Simulation summary

1. Ga2ZnLa3 (P4/mmm): r²SCAN V/N 26.8 Å³ per atom
2. NbHfC2 (P4/mmm): GGA-PBEsol V/N 11.6 Å³ per atom
3. calcium fluoride (P4_2/mnm): GGA-PBEsol V/N 15.7 Å³ per atom [experiment: CaF2 (Fm-3m): volume = 13.58 Å³/atom (diffraction)]
4. β-beryllium oxide, +1% isotropic strain within the (110) plane: GGA-PBEsol V/N 7.3 Å³ per atom [experiment: unstrained BeO (P42/mnm): volume = 6.97 Å³/atom (diffraction)]
5. W2PbP (Cmm2): r²SCAN V/N 17.6 Å³ per atom
6. PbLaO2Br (I4mm): GGA-PBEsol V/N 21.3 Å³ per atom
7. Mg2Pb3S5 (R-3m): HSE V/N 22.9 Å³ per atom
8. chalcopyrite-type CuPN2: PET-OMat-S+D3(BJ) (machine-learned potential) V/N 9.5 Å³ per atom
9. ZnHg2SSe2 (P3m1): PET-MAD-S 1.6 (machine-learned potential) V/N 26.1 Å³ per atom
10. Al2GaCuCa (I4mm): SCAN+rVV10 V/N 18.1 Å³ per atom
11. Sc3AlN4 (Pm-3m), +3% biaxial strain in the (001) plane: PET-OMat-S (machine-learned potential) V/N 11.4 Å³ per atom
12. AgGeSb (P6_3mc): HSE V/N 23.9 Å³ per atom